DFT results

1. Hg$_{2}$Zn$_{5}$Se$_{2}$Te$_{5}$ in P1, neutral V$_{Se}$ center (next to 1 Hg and 3 Zn), 28-atom cell: LDA (remark: doubtful: a label or description may not fit the structure that was computed) calculated max. energy gap near E$_{F}$ 0.749 eV, calculated energy separation between the highest filled and lowest empty states 0.749 eV
2. rhombohedral La₂FeSnO₆ in R3̄, Y_La defect, substituted fraction x = 1/6: WC (remark: not the ground state; doubtful: it includes the strain energy of another functional's geometry) ΔE$_{sub}$ 0.13 eV
3. orthorhombic Mo₃ReSe₈ in Imm2, P_Se defect (site 4 of 4), substituted fraction x = 1/16: r2SCAN+D3(BJ) ΔE$_{sub}$ -0.13 eV
4. Co$_{3}$Ni in R-3m, (11-20) surface, 4.9 Å film: r²SCAN magnetization M 1.61 μB per atom
5. Zr$_{2}$TiS$_{3}$Se$_{3}$ in Cm, 2D slab, 2 layers: r2SCAN+D3(BJ) VBM depth below vacuum 5.99 eV
6. alpha-MgCl$_{2}$ in R-3m, 2D slab, 2 layers: rev-vdW-DF2 calculated lowest direct band-gap energy E$_{dir}$ 5.793 eV; vs experiment: bulk MgCl2 (R-3m): band gap 7.5 eV (estimated from Cl K X-ray emission and absorption spectra)
7. K$_{2}$NaZnF$_{6}$ in I4/m: SG4 average DOS within approximately ±0.4 eV of the Fermi level 0.620 states/eV per atom
8. BaAsF in Cmcm, (001) surface, 6.5 Å film: SevenNet-l3i5 (machine-learned potential) surface energy 0.34 J m-2